Calculated properties

Calculations on Mg$_{2}$CaSb$_{2}$ [P$\bar{3}$m1] with GW (G₀W₀@PBE) yield a calculated smallest direct gap of 2.018 eV. With HSE12s, we obtain for BiAgLi$_{2}$Br$_{6}$ [R3] (+3% equibiaxial strain in (0001)) a calculated smallest direct gap of 3.999 eV. Calculations on Ga4AlAs3Sb2 [R3m] with HISS yield a calculated smallest direct gap of 0.791 eV. With LDA, we obtain for Ti$_{2}$HfS$_{6}$ [P$\bar{3}$1m] (-1% equibiaxial strain in (0001)) (remark: doubtful: the gap is so narrow that the bands may be crossed or inverted) a calculated smallest direct gap of 0.618 eV. With PBEsol, we obtain for Al$_{2}$AsSb [P3m1] (-1.2% equibiaxial strain in (10$\bar{1}$0)) a calculated smallest direct gap of 0.217 eV. With PBEsol, we obtain for Cd$_{2}$Zn$_{2}$SeS$_{3}$ [P1] a calculated smallest direct gap of 1.071 eV. With HSE06, we obtain for Ga$_{7}$PAs$_{6}$ [I$\bar{4}$m2] a calculated smallest direct gap of 1.455 eV and a hole mass (harmonic mean over directions) of 0.147 m_e. When unstrained Cu2O (cuprite, Pn-3m) is measured, the band gap is 2.1 eV. With DD-r2SCANH, we obtain for cuprite (cuprous oxide) (strained +4.5% in shear between [110] and [001]) a calculated smallest direct gap of 1.751 eV. Calculations on TiSnS$_{2}$Se$_{2}$ [P3m1] (under an applied pressure of 2 GPa) with TPSSh yield a calculated smallest direct gap of 0.723 eV. With HSEsol, we obtain for Al$_{4}$S$_{4}$TeSe [Cm] (-3% equibiaxial strain in (100)) a calculated smallest direct gap of 1.720 eV. With TASK, we obtain for B$_{4}$P$_{3}$Sb [Amm2] (uniaxial strain ∥ [100]: +1.5%) a calculated smallest direct gap of 0.832 eV. When Mg0.25Zn0.75O (alloy, wurtzite, P63mc) is measured, the band gap is 3.8 eV (film, 300 K, optical absorption). Calculations on Zn$_{3}$MgO$_{4}$ [P$\bar{4}$3m] (uniaxial strain ∥ [001]: -4.5%) with HSE06 yield a calculated smallest direct gap of 2.966 eV. Calculations on Mg$_{2}$Na$_{2}$Si$_{2}$O$_{7}$ [P$\bar{3}$1m] with evGW@r2SCAN yield a calculated smallest direct gap of 7.894 eV. With DD-r2SCANH, we obtain for HgBeC4N4S4 [I-4] a calculated smallest direct gap of 5.217 eV. Calculations on Fr2RbH3 [I4/mmm] (-1% biaxial strain in the (100) plane) with PBEsol+SOC yield a calculated smallest direct gap of 1.886 eV. With M06-SX, we obtain for PdCsBr$_{3}$ [C2/m] (+1.5% equibiaxial strain in (100)) a calculated smallest direct gap of 3.155 eV. With HSE06, we obtain for Al4N3P [Pm] a calculated smallest direct gap of 1.431 eV. Measurements on CdS (P63mc) find a band gap of 2.42 eV. With HSE12, we obtain for cadmium sulfide (CdS) [R3m] a calculated smallest direct gap of 2.458 eV. Calculations on BAl$_{2}$N$_{3}$ [Cmc2$_{1}$] with HSE06 yield a calculated smallest direct gap of 6.169 eV. Calculations on InMgBr$_{2}$Cl [P4/mmm] (uniaxial strain ∥ [110]: +3%) with HSE06 yield a calculated smallest direct gap of 3.536 eV, an energy relative to the unstrained cell of 2.808 meV/atom and a uniaxial stress, positive in tension of 1.055 GPa. With HSE06, we obtain for K$_{3}$TeO$_{3}$F$_{3}$ [R3] a calculated smallest direct gap of 4.741 eV. With PBEsol, we obtain for AlInS$_{2}$ [C2/c] a calculated smallest direct gap of 0.798 eV. Calculations on Hf$_{3}$Ca$_{2}$O$_{8}$ [C2/m] with r2SCAN yield a calculated smallest direct gap of 4.885 eV. Calculations on AlBN$_{2}$ [R3m] with SCAN0 yield a calculated smallest direct gap of 6.510 eV. When Bi2Te2Se (R-3m) is measured, the band gap is 0.3 eV (kawazulite, rhombohedral tetradymite-type, single crystal, 295 K, infrared reflectance with Kramers-Kronig analysis). With DD-r2SCANH, we obtain for kawazulite (Bi$_{2}$Te$_{2}$Se) a calculated smallest direct gap of 0.699 eV. With DD-RSH-CAM, we obtain for LuCuS2 [P3m1] a calculated smallest direct gap of 3.682 eV. Calculations on Cs2BaCd2Se4 [C2/m] (+2.4% uniaxial strain along [100]) with HSE06 yield a calculated smallest direct gap of 2.376 eV. Calculations on Cs3TlF4 [R3m] (+2% biaxial strain in the (0001) plane) with MS2 yield a calculated smallest direct gap of 4.725 eV. Calculations on AlGa$_{2}$InAs$_{4}$ [Amm2] (-3% strain along [100], no Poisson relaxation) with LDA (remark: doubtful: the gap is so narrow that the bands may be crossed or inverted) yield a calculated smallest direct gap of 0.117 eV. Calculations on Ag3In2GaO6 [C2/m] with DD-r2SCANH+SOC yield a calculated smallest direct gap of 2.316 eV. Experiment gives Mo0.5W0.5S2 (alloy, P63/mmc) a smallest direct gap of 1.86 eV (300 K, A exciton transition energy, exciton binding not added). With rVV10, we obtain for MoWS$_{4}$ [R3m] a calculated smallest direct gap of 1.406 eV. Calculations on Bi$_{2}$STeCl$_{2}$ [P3m1] (uniaxial strain ∥ [0001]: +1%) with MGGAC yield a calculated smallest direct gap of 1.742 eV.